Simulation summary

crystal	symmetry	system	method	remark	result	experiment
NbTe₂ (niobium ditelluride)	Pa3̄, #205	-	PBEsol	-	volume per atom 26 Å³/atom	NbTe2 (C2/m): volume 26.20 Å³/atom (diffraction)
Ga₂Al₂AsSb₃	P4̄m2, #115	-	PBE	doubtful: it includes the strain energy of another functional's geometry	formation energy -0.2 eV/atom	-
In2GaAlO6	R3	-1.6% biaxial strain in the (0001) plane	MACE-MPA-0 (machine-learned potential)	-	volume per atom 11 Å³/atom	-
TaTi₂C₃	Immm, #71	-	LDA	-	density of states within about 0.2 eV of the Fermi energy 0.277 states/eV per atom	-
Ba3ZrTi2O9	Pmm2	at 3 GPa	HSE06	-	calculated Eg 3.6 eV	-
Si (silicon)	C2/m, #12	+0.8% biaxial strain in the (001) plane	PBEsol	-	lattice parameter along the a axis 13.93 Å; unit-cell parameter b 3.877 Å; cell parameter along the c axis 6.300 Å; density 2.208 g cm⁻³; average nearest-neighbour interatomic distance 2.343 Å; shortest bond length from Si to its first coordination sphere 2.317 Å	unstrained Si (Fd-3m): density 2.33 g/cm³ (bulk)
YInSe₂Cl₂	-	2D form	GLLB-SC	-	calculated Eg (direct) 4.186 eV	-
CdSnO3	C2/m	-1.6% biaxial strain in the (100) plane	PBEsol	doubtful	hole effective mass mh* harmonically averaged over directions 1.034 mₑ	-
Al4TeSeS2	P3m1	-	PBE+D3(BJ)	-	CBM effective mass 0.63 mₑ	-
HfZrGe2O8	Pmmm	-	r2SCAN	-	calculated Eg 1.8 eV	-
PbSiP₂	R3m, #160	-	PBE+D3(BJ)	-	calculated Eg 0.1 eV	-
SnGeSi₂O₈	C2, #5	-2% uniaxial strain along [100]	SevenNet-l3i5 (machine-learned potential)	-	E_strained − E_unstrained 0.625 meV atom⁻¹; uniaxial normal stress (compression negative) -0.605 GPa	-
Ti6CN5	C2/m	-1.5% biaxial strain in the (001) plane	GFN1-xTB (tight binding)	-	E_strained − E_unstrained 4.731 meV atom⁻¹; average of the two in-plane principal stresses (tension taken as positive) -6.301 GPa	-
ZrSiSe (zirconium silicon selenide)	P4/nmm, #129	on the lattice of ZrSiS	PBE	-	average nearest-neighbour interatomic distance 2.640 Å; ⟨dNN⟩ (Se site, 5-fold coordination) 2.746 Å	-
GaIn₂BN₄	Cm, #8	at 6 GPa	HSE06@PBE	-	calculated Eg (direct) 1.415 eV	-
AgCuSe	Cmcm	+1.8% shear strain between [001] and [100]	MACE-MPA-0+D3(BJ) (machine-learned potential)	-	lowest q = 0 optical phonon frequency ν_opt (minus sign if imaginary) 37.56 cm^-1	-
chalcopyrite BeGeP₂	-	+3% uniaxial strain along [001], other dimensions held	PBEsol	-	E_strained − E_unstrained 7.367 meV atom⁻¹; uniaxial normal stress (compression negative) 4.564 GPa	-
ScOCl (scandium oxychloride)	P4/nmm, #129	-	r2SCAN	-	volume per atom 17 Å³/atom	-
Al3AsSb2	P3m1	-	HSEsol	-	calculated Eg (direct) 0.905 eV	-
ZnSiN₂ (zinc silicon nitride)	P6̄m2, #187	-	PBE+D3(BJ)	-	volume per atom 12 Å³/atom	-
B6N5P	Cm	-1.2% biaxial strain in the (001) plane	MACE-MPA-0 (machine-learned potential)	-	volume per atom 7 Å³/atom	-
CdPt3	Pm-3m	-	r2SCAN+rVV10	-	volume per atom 16 Å³/atom	-
Nb₂O₅ (niobium(V) oxide)	I4/mmm, #139	-	PBE	-	volume per atom 19 Å³/atom	Nb2O5 (C2/c): volume 11.91 Å³/atom (diffraction)
orthorhombic CoTe2	Pnnm	-	r2SCAN	-	density of states within about 0.2 eV of the Fermi energy 0.922 states/eV per atom	-
RbAlPBr	Cc, #9	+1% biaxial strain in the (100) plane	vdW-DF-C09	-	hole effective mass mh* harmonically averaged over directions 1.717 mₑ; E_strained − E_unstrained 0.668 meV atom⁻¹; average of the two in-plane principal stresses (tension taken as positive) 0.351 GPa	-
W₃ZrSe₈	P6̄m2, #187	-	LDA	doubtful: it includes the strain energy of another functional's geometry	formation energy -0.7 eV/atom	-
Ru4GeSi3	R3	-	PBEsol	-	density 8.828 g cm⁻³; average nearest-neighbour interatomic distance 2.395 Å; lattice parameter along the a axis 6.656 Å; cell parameter along the c axis 8.253 Å; ⟨dNN⟩ (Ru site, 13-fold coordination) 2.704 Å	-
Pd₃Cu	Pmmm, #47	-	PET-OMat-S (machine-learned potential)	-	volume per atom 15 Å³/atom	-
La₃FeAl₂O₉	P3̄m1, #164	-	PBE	-	largest on-site spin moment 3.956 μ_B	-
wurtzite gallium nitride	-	-	PBEsol	without LO-TO splitting	highest phonon wavenumber at q = 0 (without LO–TO splitting) 678 cm^-1	highest zone-centre phonon 692 cm⁻¹ (300 K, inelastic x-ray scattering)
ilmenite-type lithium metaarsenate	-	+1.6% biaxial strain in the (0001) plane	PET-OMAD-S (machine-learned potential)	-	E_strained − E_unstrained 5.885 meV atom⁻¹; average of the two in-plane principal stresses (tension taken as positive) 5.914 GPa	-
θ-Ni2Si	P63/mmc	at 5 GPa	PBEsol	-	calculated Eg 0.0 eV	Ni2Si (Pnma) at ambient pressure: band gap 0 eV (metallic, no gap)